Task: estimate the DFT (r2SCAN) result for Lu2CrTh3O12 [#8].
Answer: lattice thermal conductivity along a at 300 K by the Boltzmann equation in r2SCAN 2.61 W/(m K), lattice thermal conductivity along b at 300 K by the Boltzmann equation in r2SCAN 2.41 W/(m K), lattice thermal conductivity along c at 300 K by the Boltzmann equation in r2SCAN 2.41 W/(m K), free path beyond which half of the heat is carried at 300 K by the Boltzmann equation in r2SCAN 33.6 nm, mean lattice thermal conductivity with one isotope of each element at 300 K by the Boltzmann equation in r2SCAN 2.48 W/(m K) and share of the heat-carrying phonons' scattering that is by four-phonon collisions at 300 K by the Boltzmann equation in r2SCAN 6.4 %

Q: What does DFT (r2SCAN) give for Ti2AlC2 [P-6m2]?
A: The density is 4.15 g/cm³, the energy above competing phases is 55 meV/atom, the cohesive energy is 6.38 eV/atom and the states at Fermi level is 0.35 per eV per atom.

Task: estimate the G0W0 with spin-orbit coupling result for Ga3AlN4 [#186].
Answer: calculated band gap 4.16 eV
As measured, Ga3AlN4 (alloy, P63mc) has a band gap of 3.95 eV (film, 106 nm, 300 K, spectroscopic ellipsometry).

Task: estimate the HSE06 with spin-orbit coupling where it matters, averaged at 300 K result for alpha-GeTe [R3m].
Answer: mean hole mass in HSE06 0.20 mₑ
Measurements on it find a hole mass of 0.3 m_e (2e+20 carriers per cm³, density-of-states).

Task: estimate the rev-vdW-DF2 result for Sn3I4Cl2 [#62].
Answer: energy of formation -0.73 eV per atom

Q: What does r2SCAN+rVV10 give for SbB3N3 [#147]?
A: The net moment is 0.00 μB per atom.

Task: estimate the DFT (r2SCAN) result for NaCaGaNF [#129].
Answer: density 3.74 g/cm³, energy above competing phases 42 meV/atom, cohesive energy 3.99 eV/atom and states at Fermi level 0.08 per eV per atom

Task: estimate the r2SCAN+DMFT at 600 K with a fixed double counting, paramagnetic, with an assumed rate for phonons result for K5Fe8S10 [#87] (double counting: fixed, bands: r2scan, kelvin: 600).
Answer: resistivity at 600 K by DMFT 741 μΩ cm and paramagnet's Seebeck coefficient at 600 K by DMFT -14 μV/K

Q: What does r2SCAN+D4, an upper bound give for Bi2Ge4Se7 [#166]?
A: The depth of the polar well is 0.0 meV per atom and the barrier to reversing the polarisation is 0.0 meV per atom.

Q: What does r2SCAN, with independent particles give for TaCuSi [I4/mmm]?
A: The film's extinction coefficient k at 193 nm is 2.16, the film's refractive index n at 193 nm is 2.02 and the thickness for an optical density of 3 at 193 nm is 49 nm.

Q: What does DFT (r2SCAN) give for the (001) face of NdYO2(O2) [#8]?
A: The surface energy is 1.01 J/m².

Q: What does linear response in r2SCAN give for ZrTi3N3 [R3m]?
A: The electron-phonon coupling λ is 0.53.

Q: What does DFT (r2SCAN) give for Sm3AgSiSe3S4 [#173]?
A: The volume is 22.8 Å³ per atom.

Q: What does r2SCAN+rVV10 give for the (101) Ca2HfSnN4 surface [#12]?
A: The surface energy is 1.15 J/m².

Task: estimate the DFT (r2SCAN) result for LiLuPt3Be13 [#156].
Answer: density 8.13 g/cm³, energy above competing phases 34 meV/atom and cohesive energy 4.49 eV/atom

Task: estimate the HSE06 with spin-orbit coupling where it matters, over all directions result for 1T-PtS2.
Answer: mean electron mass 0.38 electron masses

Q: What does DFT (PBEsol) give for LiCaSc8B8O3N3 [#156]?
A: The net moment is 0.00 μB per atom.

Task: estimate the hybrid DFT (HSE06) result for KAl2GeAs [#10].
Answer: calculated least direct gap 0.90 eV

Q: What does DFT (r2SCAN) give for SiC [#55]?
A: The electronic permittivity by r2SCAN is 6.54.
Experiment gives SiC (phase not stated) an electronic permittivity of 6.5.

Task: estimate the DFT (r2SCAN) result for ZnAl2S4 [#82].
Answer: bulk modulus 52 GPa

Task: estimate the r2SCAN+rVV10 result for Hg2CdZnS4 [#121].
Answer: volume 23.7 Å³ per atom

Task: estimate the DFT (r2SCAN) result for LaCu2O4 [#65].
Answer: density 5.85 g/cm³, energy above competing phases 45 meV/atom, cohesive energy 5.10 eV/atom and states at Fermi level 0.28 per eV per atom

Q: What does DFT (PBEsol) give for Zr3TiN4 [#187]?
A: The bulk modulus is 267 GPa.

Q: What does DFT (r2SCAN) give for KBa2SiO4F [#140]?
A: The net moment is 0.00 μB per atom.

Q: What does DFT (r2SCAN) give for KLi2As [Pmmn]?
A: The net moment is 0.00 μB per atom.

Q: What does r2SCAN+rVV10 give for Mg2Zn2N2IBr [Pbca]?
A: The shear modulus is 21 GPa and the Young's modulus is 56 GPa.

Task: estimate the DFT (r2SCAN) result for K2Mg4SiAs2 [#139].
Answer: net moment 0.00 μB per atom

Task: estimate the HSE06+D3 result for RbAgCdTe2 [Cccm].
Answer: energy of formation -0.67 eV per atom

Task: estimate the DFT (r2SCAN) result for Mn2Ge [#129].
Answer: bulk modulus 100 GPa

Q: What does r2SCAN+rVV10 give for the (10-12) Rh2IrTe3 surface [#194]?
A: The work function is 4.74 eV.

Task: estimate the DFT (r2SCAN) result for KCaHF2 [#62].
Answer: energy of formation -2.64 eV per atom

Task: estimate the DFT (r2SCAN) result for the (100) CuAlS2 surface [#33].
Answer: surface energy 0.64 J/m²